Q: What does GGA-PBE give for YGaN₂ in P3m1, #156 (-1% biaxial strain in the (0001) plane)?
A: The energy relative to the unstrained cell is 1.565 meV/atom and the mean in-plane stress, positive in tension is -1.614 GPa.

Task: estimate the revPBE result for bcc barium metal (at 4.5 GPa).
Answer: mean Fermi velocity 4.506 10⁵ m/s, Drude plasma energy (mean over directions) 3.825 eV and resistivity times mean free path, ρλ (mean over directions) 16.57 10⁻¹⁶ Ω m²

Q: What does r²SCAN give for RuIr in P4/mmm, #123?
A: The resistivity times mean free path, ρλ (in the basal plane) is 3.889 10⁻¹⁶ Ω m², the resistivity times mean free path, ρλ (along c) is 4.049 10⁻¹⁶ Ω m², the Poisson's ratio (Hill average) is 0.225, the longitudinal speed of sound in a polycrystal is 6.228 km/s, the transverse speed of sound in a polycrystal is 3.708 km/s and the elastic Debye temperature is 509.0 K.

Q: What does GGA-PBEsol give for MgAgAs-type LuNiSb?
A: The shear modulus (Hill average) is 67.33 GPa, the Young's modulus (Hill average) is 167.1 GPa, the elastic constant C11 is 211.8 GPa, the elastic constant C12 is 55.26 GPa and the elastic constant C44 is 60.87 GPa.

Q: What does GGA-PBEsol give for 2H-germanium carbide (at 4.5 GPa)?
A: The lowest optical phonon at the zone centre (negative if imaginary) is 149.2 cm⁻¹, the mean lattice thermal conductivity at 300 K is 283.6 W/(m K), the lattice thermal conductivity across the c axis at 300 K is 289.1 W/(m K), the lattice thermal conductivity along the c axis at 300 K is 272.7 W/(m K) and the mean lattice thermal conductivity at 300 K with a single isotope of each element is 919.3 W/(m K).

Measurements on BeO (P63mc) at ambient pressure find a band gap of 10.4 eV.
Task: estimate the GW (G₀W₀@PBE) result for wurtzite BeO in P63mc (at 12 GPa).
Answer: calculated smallest direct gap 10.99 eV

Task: estimate the GGA-PBEsol result for CdZn₂O₃ in I4/mmm, #139.
Answer: formation energy -1.20 eV per atom

Experiment gives MoB2 (P6/mmm) a volume of 8.36 Å³/atom (diffraction).
Task: estimate the GGA-PBEsol result for alpha-molybdenum diboride.
Answer: volume 8.6 Å³ per atom